{"compound": "1T-PtSe2", "experiment": "a = 3.728, c = 5.081 Å (Cd(OH)2 type, 293 K, X-ray powder diffraction)", "method": "r²SCAN+D3(BJ)", "remark": "doubtful", "lattice constant c [Å]": 5.204}
{"compound": "LiBi", "space_group": "P4/mmm, #123", "experiment": "a = 3.364, c = 4.246 Å (room-temperature powder X-ray diffraction)", "method": "r2SCAN", "remark": "doubtful", "lattice constant c [Å]": 4.231}
{"compound": "Ba2ZrSnO6", "space_group": "P4/mmm, #123", "system": "P-for-O substitution (next to 2 Zr), 1/24 substitution", "method": "PBEsol", "lattice constant c [Å]": 8.259, "mean distance from the doped site to its 2 nearest neighbours [Å]": 2.381, "change in volume per atom [%]": 3.738}
{"compound": "CuPt-ordered InP0.5As0.5", "space_group": "R3m, #160", "system": "Pb-for-In substitution (next to 1 As and 3 P), 1/14 substitution", "method": "PBEsol", "remark": "doubtful", "lattice constant c [Å]": 20.86}
{"compound": "Mn2Co3Ni3", "space_group": "P-4m2", "system": "Zn substituting for Ni (next to 4 Co, 4 Mn and 4 Ni), 16.7% Zn", "method": "PBE", "remark": "doubtful", "lattice constant c [Å]": 6.932}
{"compound": "CuSnO2", "space_group": "P4mm, #99", "method": "PBE+D3(BJ)", "remark": "doubtful", "lattice constant c [Å]": 4.085}
{"compound": "CdCl2", "space_group": "R-3m, #166", "system": "Sb-for-Cd substitution, 25% Sb substitution", "method": "PBE+D3(BJ)", "lattice constant c [Å]": 17.26, "mean distance from the doped site to its 6 nearest neighbours [Å]": 2.878, "change in volume per atom [%]": 5.885}
{"compound": "BiSc2SbSe2Te4", "space_group": "Pm, #6", "method": "PBE", "remark": "doubtful", "lattice constant c [Å]": 10.93}
{"compound": "graphite (C)", "space_group": "P6_3/mmc, #194", "experiment": "a = 2.46, c = 6.74 Å (graphite)", "method": "rVV10", "remark": "doubtful", "lattice constant c [Å]": 6.764}
{"compound": "ordered Si1.5Ge0.5C", "space_group": "I-4m2, #119", "system": "N-for-C substitution, 1/10 substitution", "method": "PBEsol", "lattice constant c [Å]": 14.71, "mean distance from the doped site to its 4 nearest neighbours [Å]": 1.943, "change in volume per atom [%]": -0.149}
{"compound": "InVP2I2", "space_group": "P-6m2, #187", "system": "Te-for-I substitution, 1/8 substitution", "method": "PBE+D3(BJ)", "remark": "doubtful", "lattice constant c [Å]": 12.36}
{"compound": "rutile SnO2", "space_group": "P42/mnm", "system": "Bi substituting for Sn, under +3% of biaxial strain in the (001) plane, 1 in 8", "method": "LDA", "remark": "doubtful", "lattice constant c [Å]": 3.167}
{"compound": "MgAl2H8", "space_group": "P-3m1, #164", "experiment": "a = 5.21, c = 5.84 Å (8 K, X-ray and neutron powder diffraction)", "method": "r²SCAN+D3(BJ)", "remark": "doubtful", "lattice constant c [Å]": 5.711}
{"compound": "MgPb3O4", "space_group": "P4mm, #99", "method": "rev-vdW-DF2", "remark": "doubtful", "lattice constant c [Å]": 9.285}
{"compound": "Zr2GeSiO8", "space_group": "P-4m2, #115", "system": "Sb-for-Zr substitution, 1/4 substitution", "method": "PBEsol", "lattice constant c [Å]": 7.957, "mean distance from the doped site to its 4 nearest neighbours [Å]": 1.962, "change in volume per atom [%]": -4.215}
{"compound": "ordered Ga0.5Al0.5", "space_group": "R-3m, #166", "method": "PBEsol", "remark": "doubtful", "lattice constant c [Å]": 13.92, "mean distance to the nearest neighbour [Å]": 2.856}